Simulation summary

- GdAl3(BO3)4 (R32): r²SCAN computed least direct gap 4.50 eV [measured: optical gap = 7.08 eV (UV transmission cut-off edge)]
- Ba₃SeS₂ (Immm), negative charge carriers (e⁻): HSE06 + SOC Seebeck coefficient at 900 K (doping 1e+18 per cm³) -640 μV/K, Seebeck coefficient at 900 K (doping 1e+19 per cm³) -442 μV/K, Seebeck coefficient at 900 K (doping 1e+20 per cm³) -248 μV/K, Seebeck coefficient at 900 K (doping 1e+21 per cm³) -89 μV/K
- Al₄Ga₂O₉ (P3̄c1), holes: HSE06 + SOC Seebeck coefficient at 600 K (doping 1e+18 per cm³) 809 μV/K, Seebeck coefficient at 600 K (doping 1e+19 per cm³) 611 μV/K, Seebeck coefficient at 600 K (doping 1e+20 per cm³) 413 μV/K, Seebeck coefficient at 600 K (doping 1e+21 per cm³) 218 μV/K
- Ba₆TeSe₃S₂ (C2/m), negative charge carriers (e⁻): HSE06 + SOC highest power factor over relaxation time (300 K) 10 ×10¹⁰ W/(m K² s), highest power factor over relaxation time (600 K) 28 ×10¹⁰ W/(m K² s), highest power factor over relaxation time (900 K) 48 ×10¹⁰ W/(m K² s)
- bismuth-IV (Cmce): PBEsol + SOC highest phonon energy 10 meV
- AuSeO₃ (P1̄), negative charge carriers (e⁻): HSE06 + SOC Seebeck coefficient at 600 K (doping 1e+18 per cm³) -754 μV/K, Seebeck coefficient at 600 K (doping 1e+19 per cm³) -556 μV/K, Seebeck coefficient at 600 K (doping 1e+20 per cm³) -359 μV/K, Seebeck coefficient at 600 K (doping 1e+21 per cm³) -172 μV/K
- LaTaO4 (Cmc21), electrons: r²SCAN + SOC highest power factor over relaxation time (300 K) 12 ×10¹⁰ W/(m K² s), highest power factor over relaxation time (600 K) 30 ×10¹⁰ W/(m K² s), highest power factor over relaxation time (900 K) 46 ×10¹⁰ W/(m K² s)
- PdLa₂CaO₆ (P2₁/c): r²SCAN electronic permittivity 5.26, ionic permittivity 14.5, refractive index 2.29, birefringence 0.036, reflectance below the gap 0.154, electronic polarisability 19.1 Å³ per formula unit